Computed values

Calculations on monoclinic FeAs4 (C2/m) with HSE12s yield a calculated lowest direct band-gap energy E_dir of 0.731 eV.
With r2SCAN meta-GGA, we obtain for tetragonal Y2Ni3InGe4 (P-4m2) a density of 7.360 g/cm^3, an average nearest-neighbor distance of 2.534 Å and an average nearest-neighbor distance around In (CN = 8) of 2.756 Å.
Calculations on a 2D form of rhombohedral PtSe2 (R-3m) (1 layer thick) with HSE12s yield a calculated electronic band gap of 1.89 eV. As measured, PtSe2 (1T monolayer, P-3m1) has a band gap of 2.0 eV (monolayer, film, 77 K, scanning tunnelling spectroscopy).
Calculations on the point defect Vac_Cr^{×} in hexagonal KCrO2 (P63/mmc) (calculated in a cell of 32 atoms) with DFT (PBEsol) (remark: not the ground state) yield a total magnetization of the cell of 18 μB and a largest on-site spin moment of 2.520 μB.